Computed values

At the rVV10 level, Pt(Pd) in PdGeS3 (C2/m) (Pt doping level: 16.7%) shows a calculated largest energy gap near the Fermi level of 0.983 eV and a calculated energy gap between occupied and unoccupied states of 0.983 eV. According to HSE06 hybrid DFT, Mo(Hg) in wurtzite-stannite Cu2HgSiS4 (1 of 4 replaced) has a calculated largest energy gap near the Fermi level of 0.832 eV, a calculated energy gap between occupied and unoccupied states of 0.832 eV, a total spin moment per cell of 2 μB and a largest local magnetic moment (spin contribution) of 1.345 μB. At the HSE06 hybrid DFT level, neutral V(Mo) in a sheet of WMoS4 (calculated in a cell of 24 atoms) shows a calculated largest energy gap near the Fermi level of 0.735 eV and a calculated energy gap between occupied and unoccupied states of 0.667 eV. According to DFT-LDA, Br(Cl) in Cs2SeF4Cl2 (I4/m) (1 of 8 replaced) has a calculated largest energy gap near the Fermi level of 2.912 eV and a calculated energy gap between occupied and unoccupied states of 2.912 eV. According to HISS, Zn(Cd) (site 1 of 3) in Cd3Hg2S2Se3 (R3m) (Zn doping level: 16.7%) has a calculated largest energy gap near the Fermi level of 1.212 eV and a calculated energy gap between occupied and unoccupied states of 1.212 eV. As measured, MgZnO2 (alloy, P63mc) has a band gap of 4.5 eV (film). According to GW (G₀W₀@r2SCAN), Mn(Zn) in MgZnO2 (I-42d) (doped at 1 in 8, biaxially strained by +0.75% in the (001) plane) (remark: doubtful) has a calculated largest energy gap near the Fermi level of 2.488 eV. According to vdW-DF3-opt1, neutral V(Sr) in SrTlSCl (R3m) (calculated in a cell of 28 atoms) has a calculated largest energy gap near the Fermi level of 1.932 eV and a calculated energy gap between occupied and unoccupied states of 0.520 eV. According to r2SCAN meta-GGA, neutral V(Al) (next to 4 As) in Al5As3Se3 (Pm) (calculated in a cell of 33 atoms) (remark: doubtful: the moment doesn't fit the electron count, so bands are partly filled on this k-mesh) has a calculated largest energy gap near the Fermi level of 1.200 eV and a calculated energy gap between occupied and unoccupied states of 0.000 eV. At the HSE06 hybrid DFT level, Co substituting for Cu in Be2CuGaSe4 (I-42m) (1 in 4) (remark: doubtful) shows a calculated largest energy gap near the Fermi level of 1.338 eV. In experiments on undoped Bi2Se2Te (alloy, R-3m), the band gap is 0.25 eV (ARPES at 10-80 K). At the DD-RSH-CAM level, As(Bi) in skippenite (Bi2Se2Te) (R-3m) (1 of 14 replaced) shows a calculated largest energy gap near the Fermi level of 1.105 eV and a calculated energy gap between occupied and unoccupied states of 1.105 eV. According to DD-PBE0, a neutral Sr-on-Pb antisite in Sr3PbTe4 (P4/mmm) (32-atom cell) has a calculated largest energy gap near the Fermi level of 2.137 eV and a calculated energy gap between occupied and unoccupied states of 2.137 eV. According to HISS, In2Si2O7 (Fd-3m) has a calculated largest energy gap near the Fermi level of 4.824 eV and a calculated energy gap between occupied and unoccupied states of 4.824 eV. According to r2SCAN0, InGa7TeSe7 (P1) has a calculated largest energy gap near the Fermi level of 2.324 eV and a calculated energy gap between occupied and unoccupied states of 2.324 eV. At the HISS level, a neutral Co vacancy in Ca2CoCuN2 (Pmmm) (24-atom cell) (remark: doubtful) shows a calculated largest energy gap near the Fermi level of 1.773 eV. According to HSE06 hybrid DFT, CaIn2TiO6 (R3) has a calculated largest energy gap near the Fermi level of 4.308 eV and a calculated energy gap between occupied and unoccupied states of 4.308 eV. According to DFT (PBEsol), As(S) (site 2 of 3) in Mg2Pb4S3Se3 (P1) (1 of 6 replaced) has a calculated largest energy gap near the Fermi level of 0.225 eV and a calculated energy gap between occupied and unoccupied states of 0.000 eV.